DFT results

Formula, Symmetry, System, experimental value, Functional, Remark, Result
AlBN2, P-4m2, +1.5% biaxial strain in the (110) plane, -, HSE06, -, calculated Eg (direct) 4.443 eV
orthorhombic Nb2TaTi, Pmmm, -, -, HSE06, -, mean atomic volume 17.7 A^3/atom
hexagonal GaPt2Al4Si, P-6m2, -, -, PBEsol, -, mean atomic volume 15.9 A^3/atom
MgZn4O5, I4/mmm, -, "Zn0.8Mg0.2O (alloy, Fm-3m): smallest direct gap = 4.73 eV (film, abstract says band gap)", r2SCAN, -, calculated Eg (direct) 3.144 eV
tetragonal YMg2Si2, I4/mmm, -, -, PET-MAD-S 1.6 (machine-learned potential), -, ΔHf -0.43 eV/atom
LN-type zinc metastannate, -, -, -, HSE06+BSE, -, refractive index at 589 nm including excitonic effects 2.099
tetragonal CdIn2F4, I4/mmm, -, -, vdW-DF2, -, elastic modulus C33 15.58 GPa; elastic modulus C44 10.81 GPa; Poisson's ratio from the Hill-averaged bulk and shear moduli 0.240
tetragonal LuSb2O4Cl, P4/mmm, -, -, HSE06, -, calculated Eg (direct) 2.459 eV
orthorhombic Hf2CdZnMg2O8, Imm2, -, -, SevenNet-l3i5 (machine-learned potential), without LO-TO splitting, highest Γ-point phonon frequency 660 cm^-1
trigonal AlLa3S6, P3m1, -, -, r²SCAN+SOC, -, hole eff. mass (directional harmonic avg.) 0.567 m0
hcp iron, -, -, -, WC, -, lowest zone-centre optic mode frequency (negative when imaginary) 242.3 cm^-1
Cu3Ni, P63/mmc, -, -, r2SCAN, -, mean atomic volume 11.1 A^3/atom